Computed values

With r2SCAN, we obtain for AgI (space group F-43m) a reciprocal of the direction-averaged inverse hole effective mass of 0.465 mₑ.
Calculations on cubic barium fluoride (space group Fm$\bar{3}$m, #225) (at a pressure of 10 GPa) with LAK (remark: doubtful) yield a reciprocal of the direction-averaged inverse hole effective mass of 3.096 mₑ.
Calculations on defect chalcopyrite HgAl$_{2}$Te$_{4}$ with r2SCAN yield a reciprocal of the direction-averaged inverse hole effective mass of 0.281 mₑ.
Calculations on cubic Hg$_{3}$PbF$_{8}$ (space group Pm$\bar{3}$m, #221) with LDA yield a reciprocal of the direction-averaged inverse hole effective mass of 2.337 mₑ, a polycrystalline shear modulus in the Voigt-Reuss-Hill approximation of 23.03 GPa, a polycrystalline Young's modulus (Hill) of 64.68 GPa, an ω$_{max}$(Γ) of the simulation cell of 366.1 cm^-1, a Hill-averaged Poisson ratio of 0.404 and a longitudinal acoustic velocity (polycrystalline average) of 3.902 km s⁻¹.
With PBEsol, we obtain for trigonal GaAlBAs$_{3}$ (space group P3m1, #156) (remark: doubtful: the gap is so narrow that the bands may be inverted) a reciprocal of the direction-averaged inverse hole effective mass of 0.137 mₑ.
Calculations on K2Te (space group Fm-3m) (-2% biaxial strain in the (001) plane) with r2SCAN (remark: doubtful) yield a reciprocal of the direction-averaged inverse hole effective mass of 4.780 mₑ.
Calculations on famatinite-type In$_{0.25}$Ga$_{0.75}$P with PBEsol yield a reciprocal of the direction-averaged inverse hole effective mass of 0.200 mₑ, a polycrystalline shear modulus in the Voigt-Reuss-Hill approximation of 46.48 GPa, a polycrystalline Young's modulus (Hill) of 116.7 GPa, an elastic stiffness constant C$_{11}$ of 122.3 GPa and an elastic stiffness constant C$_{12}$ of 57.92 GPa.
Calculations on tetragonal ordered Mg$_{0.5}$Zn$_{0.5}$O (space group P4/mmm, #123) (shear strain of +1.5% between the [001] and [100] directions) with AM05+U (remark: doubtful) yield a reciprocal of the direction-averaged inverse hole effective mass of 0.799 mₑ.
With PBEsol, we obtain for 3C-SiC (space group F-43m) (-2% uniaxial strain along [110]) a reciprocal of the direction-averaged inverse hole effective mass of 0.502 mₑ, a polycrystalline shear modulus in the Voigt-Reuss-Hill approximation of 189.4 GPa, a polycrystalline Young's modulus (Hill) of 447.5 GPa, a strain-induced change in total energy of 6.282 meV per atom and a uniaxial stress σ (positive in tension) of -9.646 GPa. In the lab, unstrained SiC (3C, F-43m) shows a hole mass of 0.45 m_e. In the lab, unstrained SiC (β, F-43m) shows a shear modulus of 191 GPa and a Young's modulus of 400 GPa (ceramic).
Calculations on Bi2O2Se (space group I4/mmm) with PW91 yield a reciprocal of the direction-averaged inverse hole effective mass of 0.490 mₑ. Experimentally, Bi2O2Se (I4/mmm) has a hole mass of 0.3 m_e (single crystal, transverse, ARPES).
With revTPSS, we obtain for antifluorite rubidium selenide (space group Fm$\bar{3}$m, #225) ((001) plane strained biaxially by -1.5%) (remark: doubtful) a reciprocal of the direction-averaged inverse hole effective mass of 2.554 mₑ.
With PBE, we obtain for trigonal PbAg$_{2}$S$_{2}$ (space group P$\bar{3}$m1, #164) (remark: doubtful: the gap is so narrow that the bands may be inverted) a reciprocal of the direction-averaged inverse hole effective mass of 0.958 mₑ.
Calculations on orthorhombic B$_{3}$Sb$_{2}$As (space group Imm2, #44) with LDA yield a reciprocal of the direction-averaged inverse hole effective mass of 0.220 mₑ and an E$_{mix}$ (ref. BAs and BSb, both F$\bar{4}$3m) of 34.04 meV per atom.
With PBEsol, we obtain for InAlSb2 (space group P-4m2) (on the lattice of GaAlSb2) a reciprocal of the direction-averaged inverse hole effective mass of 0.137 mₑ.
Calculations on zinc-blende Si$_{0.5}$Ge$_{0.5}$ ((001) plane strained biaxially by +1%) with GLLB-SC yield a reciprocal of the direction-averaged inverse hole effective mass of 0.157 mₑ.
Calculations on tetragonal InAl$_{2}$Sb$_{3}$ (space group I$\bar{4}$m2, #119) with PBE yield a reciprocal of the direction-averaged inverse hole effective mass of 0.100 mₑ.
With PBE+D3, we obtain for sinoite (disilicon dinitride oxide) a reciprocal of the direction-averaged inverse hole effective mass of 2.245 mₑ.
With AM05, we obtain for cubic beryllium telluride (space group F$\bar{4}$3m, #216) a reciprocal of the direction-averaged inverse hole effective mass of 0.278 mₑ.
Calculations on LiBGeO4 (space group I-4) with r²SCAN+rVV10 (remark: doubtful) yield a reciprocal of the direction-averaged inverse hole effective mass of 3.967 mₑ.
Calculations on tetragonal lead titanate (space group P4mm, #99) with PBE (remark: doubtful: it relaxed to a cell whose proportions differ from the given one's by over 8%) yield a reciprocal of the direction-averaged inverse hole effective mass of 0.595 mₑ.
Calculations on trigonal BAlPSb (space group P3m1, #156) with PBE yield a reciprocal of the direction-averaged inverse hole effective mass of 0.264 mₑ.
With r2SCAN, we obtain for zinc-blende boron nitride (at a pressure of 2 GPa) a reciprocal of the direction-averaged inverse hole effective mass of 0.502 mₑ.
With PBE+SOC, we obtain for rock-salt rubidium bromide (space group Fm$\bar{3}$m, #225) a reciprocal of the direction-averaged inverse hole effective mass of 1.316 mₑ.
With r2SCAN, we obtain for antiperovskite potassium auride oxide (remark: doubtful) a reciprocal of the direction-averaged inverse hole effective mass of 2.092 mₑ.